Hf<sub>2</sub>Ir<sub>3</sub>Ni<sub>3</sub> (#47), -0.75% isotropic strain within the (010) plane by DFT-PBEsol → atomic volume 13.8 Å³/atom
MnRuRhGe (#216), -2% isotropic strain within the (001) plane by DFT (r2SCAN) → atomic volume 13.4 Å³/atom
Ag<sub>2</sub>InBi<sub>3</sub> (#38), +1.5% isotropic strain within the (001) plane by DFT (r2SCAN) → atomic volume 26.9 Å³/atom
Mn<sub>2</sub>FePtNi<sub>8</sub> (#8), -1.6% isotropic strain within the (100) plane by DFT-PBEsol → atomic volume 11.0 Å³/atom
La<sub>2</sub>AgSi (#225) by r2SCAN+rVV10 → atomic volume 26.3 Å³/atom
TiGaBr<sub>6</sub> (#148) by hybrid DFT (HSE06) → atomic volume 27.5 Å³/atom
Ga<sub>5</sub>Al<sub>2</sub>Sb<sub>7</sub> (#119), uniaxial [001] strain of -2.4% by PET-MAD-S 1.6+D3(BJ) (machine-learned potential) → atomic volume 28.4 Å³/atom
GeC (#160) by hybrid DFT (HSE06) → atomic volume 11.9 Å³/atom
3R-TaS<sub>2</sub>, +0.5% isotropic strain within the (0001) plane by BEEF-vdW → atomic volume 21.3 Å³/atom [experimental value: unstrained TaS2 (Fmm2): volume = 35.06 Å³/atom (diffraction)]
Ni3In (P63/mmc) by DFT (r2SCAN) → atomic volume 12.7 Å³/atom
NbMoW<sub>4</sub>CN<sub>5</sub> (#6) by MACE-MPA-0 (machine-learned potential) → atomic volume 10.1 Å³/atom
Ti6O (P-31c), -1% biaxial strain in the (0001) plane by GFN1-xTB (tight binding) → atomic volume 15.6 Å³/atom [experimental value: unstrained Ti6O (P-31c): volume = 15.49 Å³/atom (diffraction)]